Simulation summary

| formula | space group | case | measured | method | atomic volume [Å3/atom] |
|---|---|---|---|---|---|
| Ti5Co6Cu | Immm | +1.5% uniaxial strain along [001] | - | HSE06 | 12 |
| trigonal In<sub>2</sub>Pd<sub>3</sub> | P-3m1 | - | - | MS0 | 19 |
| tetragonal Co<sub>3</sub>Pt | I4/mmm | - | - | PET-OMat-S (machine-learned potential) | 12 |
| InSnSe | R-3m | - | - | SevenNet-l3i5+D3(BJ) (machine-learned potential) | 31 |
| orthorhombic AlBN<sub>2</sub> | Pmm2 | - | - | r2SCAN+rVV10 | 11 |
| Cd2Zn2Se3Te | C2 | -0.5% biaxial strain in the (001) plane | - | HSE06 | 27 |
| monoclinic AgCuGeS<sub>3</sub> | Cm | (001) plane strained biaxially by -0.75% | - | r2SCAN | 20 |
| monoclinic C<sub>10</sub>H<sub>2</sub>I<sub>2</sub>O<sub>2</sub>S<sub>2</sub> | P2<sub>1</sub>/c | - | volume 16.37 Å³/atom (93 K, diffraction) | r2SCAN+D3(BJ) | 16 |